formula  symmetry  case  experimental value  method  remark  result
CsAuCdSe2  Cmme  -0.75% biaxial strain in the (001) plane  -  PET-OMAD-S (machine-learned potential)  -  energy relative to the unstrained cell 0.272 meV/atom; mean in-plane stress, positive in tension -0.192 GPa
Ge3Si2C3  Fmm2  -  -  PET-OMat-S (machine-learned potential)  -  formation energy 0.31 eV/atom
In₂Ni₃Se₂ shandite  -  at a pressure of 16 GPa  -  GAM  -  volume 15.1 Å³/atom
cubic Ba₂As  Fm-3m  -  -  HISS+SOC  -  calculated band gap 0.00 eV
Tl3TaTe4  I-43m  -  -  LDA  -  volume 33.1 Å³/atom
monoclinic Pd₂TlRbCs₂S₄  Cm  [001], [010] shear strain component = +3.38%  -  TASK  -  calculated band gap 1.58 eV
monoclinic ZnTeO₄  P2/c  lattice parameters set to ZnWO₄ values  -  PBEsol  without LO-TO splitting  highest zone-center phonon 755 cm-1
tetragonal Ga₂FeTe₄  P-42m  -3.6% [001] uniaxial strain, lateral dimensions fixed  -  HISS  not the ground state  magnetic moment 0.57 μB/atom
triclinic AlCuCOCl₄  P-1  -1% [100] uniaxial strain  -  HSE06+D3(BJ)  doubtful: the cell may not be fully relaxed  calculated smallest direct gap 5.558 eV
triclinic ZnSb  P-1  -  ZnSb (Pbca): volume 24.41 Å³/atom (diffraction)  PET-OMat-S (machine-learned potential)  -  volume 27.2 Å³/atom
rhombohedral ordered Ca₀.₅Sr₀.₅F  R-3m  -  -  LDA  -  elastic constant C13 34.97 GPa; elastic constant C33 97.36 GPa; elastic constant C44 20.44 GPa; Poisson's ratio (Hill average) 0.316; longitudinal speed of sound in a polycrystal 5.024 km/s; transverse speed of sound in a polycrystal 2.608 km/s
tetragonal Pt₃YP  P4mm  -  -  MS-PBEl  -  volume 17.1 Å³/atom